Calculated properties

crystal & space group & method & result & observed \\
\hline
WRu$_{2}$Be & Fm-3m & DFT-r2SCAN & modulus of rigidity (G) 135 GPa; tensile modulus 350 GPa & - \\
CsAu & P63/mmc & r2SCAN+rVV10 & volume per atom 39 A^3/atom & CsAu (Pm-3m): volume = 38.60 Å³/atom (293 K, diffraction) \\
KOH·4H$_{2}$O & Cm & optB86b-vdW & net magnetic moment μ 0.0 μB/atom & - \\
YCoO3 & Pnma & DFT-r2SCAN & crystal density 6.37 g/cc; formation energy with respect to competing phases -9 meV per atom & - \\
Mg3SbAs & P63mc & HSE06+D3 & calculated lowest direct bandgap 2.41 eV; crystal density 3.55 g/cc & - \\
K$_{2}$MoCl$_{4}$ & P4/mmm & r2SCAN+rVV10 & net magnetic moment μ 0.0 μB/atom & - \\
RbCrBr$_{3}$ & C2/c & r2SCAN+rVV10 & net magnetic moment μ 0.0 μB/atom & - \\
Ba$_{2}$YF$_{7}$ & P2$_{1}$ & DFT-r2SCAN & volume per atom 17 A^3/atom & - \\
Ba$_{2}$AuO$_{3}$Br & Cmcm & DFT-HSE06 & calculated lowest direct bandgap 2.04 eV & - \\
Cu(NO$_{3}$)$_{2}$ & C2/c & DFT-PBEsol & frontier d bandwidth W$_{d}$ 1.29 eV; dominant hopping parameter t for the frontier d bands 0.152 eV; dimension of the network formed by the dominant hoppings t$_{ij}$ 2; on-site energy spread within the frontier d manifold 0.00 eV & - \\
RbAuF$_{4}$ & I4/mcm & DFT-r2SCAN & high-frequency dielectric constant ε$_{∞}$ (r2SCAN) 2.16 & - \\
TiCl$_{3}$ & P-31c & r2SCAN+rVV10 & formation energy -2.0 eV/atom & TiCl3 (phase not stated): formation enthalpy = -172.3 kcal/mol (298 K, reduction equilibria) \\
CdOsF$_{6}$ & R-3 & DFT-r2SCAN & formation energy -2.1 eV/atom & - \\
MoCrB$_{4}$ & R-3m & DFT-r2SCAN & highest magnetic moment on any atom 0.52 Bohr magnetons; magnetic polarization J 0.00 T; magnitude of the spin polarisation P at the Fermi energy 0.0 %; energy of the lowest non-ferromagnetic order relative to the ferromagnetic state -7 meV per magnetic atom & - \\
Pb(PF$_{6}$)F & P-1 & DFT (LDA) & formation energy -2.8 eV/atom & - \\
CsSr$_{2}$GdTe$_{4}$ & I4/mmm & r2SCAN+rVV10 & crystal density 5.26 g/cc; cohesion energy 4.05 eV/atom & - \\
V$_{2}$O$_{5}$ & Fdd2 & DFT-PBEsol & volume per atom 21 A^3/atom & V2O5 (Pmmn): volume = 12.80 Å³/atom (292 K, diffraction) \\
BiBeCl$_{5}$ & C2/m & r2SCAN+rVV10 & crystal density 3.41 g/cc; formation energy with respect to competing phases 60 meV per atom; cohesion energy 3.22 eV/atom & - \\
CsSrBr$_{3}$ & P4/mbm & DFT-HSE06 & calculated lowest direct bandgap 5.60 eV; crystal density 3.66 g/cc; formation energy with respect to competing phases -7 meV per atom & - \\
LuReO$_{2}$N$_{2}$ & Cmcm & DFT-PBE & crystal density 7.36 g/cc & - \\
YbIr3B2 & P6/mmm & DFT-PBE & highest magnetic moment on any atom 0.16 Bohr magnetons; magnetic polarization J 0.02 T; magnitude of the spin polarisation P at the Fermi energy 57 %; energy of the lowest non-ferromagnetic order relative to the ferromagnetic state 1 meV per magnetic atom & - \\
Ba2ZrSnO6 & Fm-3m & DD-RSH-CAM with spin-orbit coupling & calculated E$_{g}$^dir − E$_{g}$ (DD-RSH-CAM) 0.00 eV & - \\
Li$_{2}$IrSn & F-43m & DFT-r2SCAN & net magnetic moment μ 0.0 μB/atom & - \\
VHPO4 & Cmcm & r2SCAN+U & crystal density 3.89 g/cc; formation energy with respect to competing phases 158 meV per atom & - \\